| compound | symmetry | case | theory | remark | average volume per atom [Å³/atom] | measured |
|---|---|---|---|---|---|---|
| scheelite-type calcium molybdate | No. 88 | - | PET-OMat-S (machine-learned potential) | - | 13.4 | volume = 12.99 Å³/atom (298 K, diffraction) |
| tetragonal lanthanum nickel borocarbide | No. 139 | - | DFT-LDA | - | 11.1 | - |
| CaMgPH | P4/nmm | - | HSE | - | 17.5 | - |
| cubic Ni1 P1 Sn1 | No. 216 | - | GGA-PBEsol | - | 16.9 | - |
| tetragonal At2 Cs2 I2 Pb1 | No. 139 | pressure: 1.5 GPa | rev-vdW-DF2 | - | 49.6 | - |
| rhombohedral boron phosphide | No. 166 | - | GGA-PBEsol | - | 11.6 | BP (F-43m): volume = 11.77 Å³/atom (diffraction) |
| AgAl5 | P-1 | - | SevenNet-l3i5 (machine-learned potential) | - | 16.9 | - |
| rhombohedral Ge1 Sb1 Te3 | No. 160 | -2.4% strain applied along the [1-100] axis | optB88-vdW | - | 31.0 | - |
| tetragonal P2 Sc1 Zr1 | No. 123 | - | r²SCAN | - | 18.6 | - |
| monoclinic Cr1 Ga1 Nb1 O8 V1 | No. 8 | - | GGA-PBEsol | - | 11.9 | - |
| cubic Fe1 Nb1 O6 Pb2 | No. 225 | - | revTPSS | not the ground state | 12.9 | - |
| vacancy-ordered double perovskite Cs2GeCl6 | Fm-3m | - | GGA-PBEsol | - | 29.5 | volume = 29.56 Å³/atom (diffraction) |
| tetragonal Au1 K1 Se2 | No. 127 | - | GGA-PBEsol | - | 27.1 | volume = 27.16 Å³/atom (diffraction) |
| MgZnO2 | P-4m2 | at 3 GPa | PET-OMAD-S (machine-learned potential) | - | 11.6 | - |
| tetragonal Cd1 Ga1 Pt2 | No. 123 | - | HSE | - | 15.9 | - |
| theta-TaN | P-6m2 | +1.5% biaxial strain in the (10-10) plane | MS-B86bl | - | 11.0 | unstrained TaN (P-6m2): volume = 10.78 Å³/atom (diffraction) |